GGA-PBEsol predicts that orthorhombic Cu5NiSn2 (space group No. 38) (lattice fixed to that of AgCu5Sn2) has a resistivity ρ at 300 K of 16 μΩ-cm.

r²SCAN gives hexagonal CrIr3Mn3V (space group No. 187) (remark: doubtful: a missing or small moment may come from starting with too little spin, or none) a volume per atom of 12 Å³/atom.

r²SCAN gives ZnMg3S3Se (space group R3m) (+1.5% biaxial strain in the (11-20) plane, other dimensions held) a static k value of 7.

GAM gives hexagonal Cu6InSn (space group No. 187) (lattice fixed to that of Ni6InSn) a theoretical band gap E_g of 0.0 eV.

HSE06 gives rhombohedral ordered In0.2Ga0.8As0.4Sb0.6 (space group No. 160) (uniaxially strained by -0.75% along [0001]) a strain energy of 0.523 meV per atom and a uniaxial normal stress (compression negative) of -0.815 GPa.

SevenNet-l3i5 (machine-learned potential) gives hexagonal CsNaPRb (space group No. 186) a formation enthalpy of -0.2 eV per atom.

HISS gives Sr2Y (space group R-3m) a density of states within about 0.2 eV of the Fermi energy of 1.668 states/eV per atom and an average v_F of 2.330 10⁵ m/s.

As measured, NiSi2 (Fm-3m) has a resistivity of 50 μΩ cm. GGA-PBEsol predicts that CaF2-type NiSi2 has a resistivity ρ at 300 K of 11 μΩ-cm.

GGA-PBEsol predicts that tetragonal AlHf2Nb (space group No. 123) has a softest optical mode frequency at q = 0 (negative if unstable) of 127.4 cm^-1.

As measured, unstrained AlLa (Cmcm) has a band gap of 0 eV (a metal, no gap). HSE06 predicts that hexagonal AlLa (space group No. 194) (lattice fixed to that of SrAl) has a theoretical band gap E_g of 0.0 eV.

r²SCAN predicts that AgAuSrSnCl6 (space group R3) (remark: doubtful: two programs disagree under PBEsol) has a c-axis length of 20.23 Å.

HSE12s gives FeRhCoSi (space group F-43m) (+2% uniaxial strain along [001]) a density of states within about 0.2 eV of the Fermi energy of 0.121 states/eV per atom, a spin polarization near the Fermi level of 99.99 %, a largest atomic spin magnetic moment of 3.697 Bohr magnetons, a strain energy of 2.650 meV per atom and a uniaxial normal stress (compression negative) of 3.522 GPa.

GGA-PBEsol predicts that trigonal NbTa2W3 (space group No. 164) has a ρλ perpendicular to the c-axis of 6.742 10⁻¹⁶ Ω m², a c-axis resistivity scaling figure of merit (ρ_0λ) of 7.344 10⁻¹⁶ Ω m², a Hill-averaged Poisson ratio of 0.363, an isotropic aggregate V_P of 4.633 km s⁻¹, a shear sound speed (polycrystalline) of 2.150 km s⁻¹ and a Θ_D (elastic) of 283.3 K.

PBEsol+DMFT predicts that rhombohedral Se2V (space group No. 160) (under 1 GPa) has a theoretical band gap E_g of 0.0 eV.

GGA-PBEsol predicts that InNbF6 (space group Fm-3m) has a formation enthalpy of -2.8 eV per atom.

r²SCAN predicts that tetragonal Cl4Cs2F2Se (space group No. 139) (remark: without LO-TO splitting) has a highest optical phonon frequency at Γ of 450 cm^-1.